Simulation summary

TaSi7C8 (space group R3m, No. 160), +2.4% uniaxial strain along [0001], other dimensions held
functional: DFT-PBE
mean distance to the nearest neighbour: 1.924 Å
shortest distance from C to its first shell of neighbours: 1.911 Å
longest distance from C to its first shell of neighbours: 2.058 Å

VTaCSi (space group R3m, No. 160)
functional: DFT (r2SCAN)
volume: 12.8 Å³/atom

Sc3Ru2CoGe3 (space group Amm2, No. 38)
functional: DFT-PBE
formation energy: -0.73 eV/atom

Zn2SSe (space group Cm), +1.8% shear strain between [001] and [010]
functional: DFT-PBEsol
hole mass (harmonic mean over directions): 0.359 m_e
energy relative to the unstrained cell: 0.619 meV/atom
shear stress: 0.535 GPa

ZnTi2P2Cl2 (space group Cm, No. 8)
functional: DFT (r2SCAN)
remark: doubtful: it includes the strain energy of another functional's geometry
formation energy: -0.97 eV/atom

ZrAs (space group P63/mmc), started as NiAs type
functional: DFT-PBEsol
density of states within about 0.2 eV of the Fermi level: 0.608 states/eV per atom
mean Fermi velocity: 4.178 10⁵ m/s
energy relative to the P63/mmc structure: 82.13 meV/atom

ordered Hg0.5Zn0.5S (space group P63mc, No. 186), at 3 GPa
functional: PET-MAD-S 1.6 (machine-learned potential)
volume: 21.7 Å³/atom

Tl2ZnZrS4 (space group C2/m, No. 12), +3% biaxial strain in the (001) plane
functional: DFT-PBE
volume: 24.5 Å³/atom

Sr2SnTiO6 (space group Pmm2, No. 25)
functional: PBE0+D3(BJ)
calculated band gap: 4.64 eV

AgYO2 (space group P63/mmc), -0.5% biaxial strain in the (11-20) plane
functional: HSE06@PBE
calculated band gap: 3.98 eV

BiSbSe4 (space group Cmcm, No. 63)
functional: PBE+D3(BJ)
remark: doubtful: it includes the strain energy of another functional's geometry
formation energy: 0.04 eV/atom

KBr (space group Pm-3m)
functional: PET-MAD-S 1.6 (machine-learned potential)
formation energy: -2.05 eV/atom
lab value: KBr (Fm-3m): formation enthalpy = -393.9 kJ/mol (compiled standard enthalpy)

IrCuAl2 (space group P4/mmm, No. 123)
functional: DFT-PBE
volume: 13.5 Å³/atom

CuPt-ordered In2AsSb (space group R3m), +0.75% biaxial strain in the (10-10) plane
functional: DFT-PBEsol
volume: 31.7 Å³/atom

fcc Cu, +2.4% uniaxial strain along [111], other dimensions held
functional: EAM (force field)
energy relative to the unstrained cell: 4.831 meV/atom
uniaxial stress, positive in tension: 5.311 GPa

InBNAs (space group P3m1, No. 156)
functional: r2SCAN+rVV10
formation energy: -0.10 eV/atom

MgSn2O3 (space group P21/m, No. 11)
functional: PBE+D3(BJ)
lattice constant a: 6.030 Å
lattice constant b: 3.996 Å
lattice constant c: 8.591 Å
density: 5.017 g/cm³
mean distance to the nearest neighbour: 2.090 Å
β of the conventional cell: 97.98 °

TiCoSi (space group Pnma, No. 62), +1.2% shear strain between [100] and [010]
functional: DFT-PBEsol
density of states within about 0.4 eV of the Fermi level: 0.766 states/eV per atom
energy relative to the unstrained cell: 0.770 meV/atom
shear stress: 1.614 GPa

K5NaS3 (space group P-62m, No. 189)
functional: DFT-PBEsol
mean electron effective mass: 0.30 m_e

Bi2SbTe3 (space group P-3m1, No. 164), -0.8% biaxial strain in the (0001) plane
functional: DFT (LDA)
density of states within about 0.2 eV of the Fermi level: 0.665 states/eV per atom

ordered Cd0.5Zn0.5F2, freestanding sheet, +3.6% uniaxial strain along a shortest lattice vector, other dimensions held
functional: HSE06@PBE
calculated band gap: 6.23 eV

InS, freestanding sheet
functional: DFT-PBEsol
ionization energy: 5.78 eV

CuTa (space group Cmcm, No. 63)
functional: PET-MAD-S 1.6 (machine-learned potential)
remark: doubtful: it relaxed to a cell whose proportions differ from the given one's by over 8%; without LO-TO splitting
highest zone-center phonon frequency: 279 cm-1

Si3Ge3N8 (space group Pm), +2.4% biaxial strain in the (001) plane, other dimensions held
functional: DFT-PBE
hole mass (harmonic mean over directions): 1.224 m_e
mean in-plane stress, positive in tension: 10.46 GPa